Calculated properties

1. Nb3AlCN3 (Pmm2): DFT (r2SCAN) energy of formation -0.99 eV per atom
2. Ba3CaMn4O12 (P-3m1): DFT-PBE (remark: not the ground state; doubtful) theoretical band gap 0.54 eV
3. ordered Sn0.2Ge0.2Si0.6 (R3m): DFT-PBEsol energy of formation 0.11 eV per atom
4. MnZnSb2O7 (C2): DFT (LDA) theoretical band gap 0.00 eV
5. vacancy-ordered double perovskite Cs2SnCl6, +1.5% biaxial strain in the (001) plane, other dimensions held: PBEsol+D3(BJ) theoretical smallest direct gap 2.605 eV [expt.: unstrained Cs2SnCl6 (Fm-3m): optical gap = 4.89 eV (powder, diffuse reflectance)]
6. L10 FePt (P4/mmm), at 1.5 GPa: DFT (r2SCAN) volume 13.8 Å³ per atom [expt.: FePt (P4/mmm) at ambient pressure: volume = 13.80 Å³/atom (diffraction)]
7. In2GaP3 (I-4m2), -1% biaxial strain in the (001) plane: HSE06@PBE theoretical smallest direct gap 1.614 eV
8. Ba2SrTi3O9 (Pm): DFT (r2SCAN) (remark: doubtful) longest distance from Ba to its first shell of neighbours 2.935 Å